Calculated properties

MnGa4 in Im-3m, +3.6% biaxial strain in the (001) plane
functional: PBEsol
electronic DOS in a window of about ±0.4 eV centered on the Fermi energy: 0.364 states/eV per atom
maximum spin magnetic moment on a single atom: 1.383 μB
measured: unstrained MnGa4 (cubic PtHg4 type, Im-3m): ordered moment 0.8 μB (for Mn, 1.5 K, neutron powder diffraction)

α-vanadium pentoxide, -1.2% biaxial strain in the (001) plane
functional: r2SCAN
cell parameter a: 3.506 Å
cell length b: 11.45 Å
unit-cell parameter c: 4.398 Å
theoretical density: 3.421 g/cm3
mean nearest-neighbour distance: 1.691 Å
smallest first-neighbour distance of vanadium: 1.588 Å
measured: V2O5 (oP14, Pmmn): a = 11.52 Å (on the paper's own axes); unstrained V2O5 (rhombic, Pmmn): density 3.357 g/cm³ (291 K)

AgLiMnS2 in I-4m2
functional: SevenNet-0 (machine-learned potential)
remark: not the ground state
atomic volume: 18.3 A^3/atom

cubic Co2GeMn in No. 225
functional: AM05
electronic DOS in a window of about ±0.2 eV centered on the Fermi energy: 0.339 states/eV per atom
⟨vF⟩: 4.886 10⁵ m/s
spin polarization around the Fermi energy: 92.34 %
maximum spin magnetic moment on a single atom: 3.088 μB
measured: ordered moment 3.25 μB (for Mn, XMCD)

orthorhombic GeSiW in No. 72, -2.4% uniaxial strain along [010]
functional: PBEsol
atomic volume: 13.9 A^3/atom

tetragonal Al5Cu3HgMn3 in No. 99
functional: MACE-MPA-0 (machine-learned potential)
c44: 69.70 GPa

Ge2STe in Cm, -3% biaxial strain in the (100) plane, other dimensions held
functional: PBE
computed VBM–CBM gap: 0.19 eV

trigonal AsCl9Cs3Sb in No. 156
functional: PBE
atomic volume: 34.4 A^3/atom